Computed values

Hf₂TaC₂N in I4mm, No. 107; GGA-PBEsol; cell volume per atom: 12 Å³/atom
Ti₂WMoC₄ in P2/m, No. 10; HSE06 (remark: doubtful: it includes the strain energy of another functional's geometry); enthalpy of formation: -0.5 eV/atom
CdI2-type nickel(IV) oxide; M06-SX; calculated band-gap energy: 3.1 eV
SrPt3Cu2 in P6/mmm; GGA-PBEsol (remark: without LO-TO splitting); highest phonon wavenumber at q = 0 (without LO–TO splitting): 266 cm^-1
BiAs₃S₆ in P2₁/m, No. 11; r²SCAN+D3(BJ); average bond length from As to its 3 closest atoms: 2.402 Å
TiPtPd2 in P4/mmm; PET-OMAD-S (machine-learned potential); bulk modulus: 202 GPa
spinel cadmium indium oxide in Fd3̄m, No. 227, (110) in-plane biaxial strain of -2%; PET-OMat-S (machine-learned potential); cell volume per atom: 14 Å³/atom; vs expt.: unstrained CdIn2O4 (Fd-3m): volume = 13.75 Å³/atom (diffraction)
Ga4SiO8 in C2/m, +4.5% biaxial strain in the (001) plane, other dimensions held; rev-vdW-DF2; calculated band-gap energy: 1.9 eV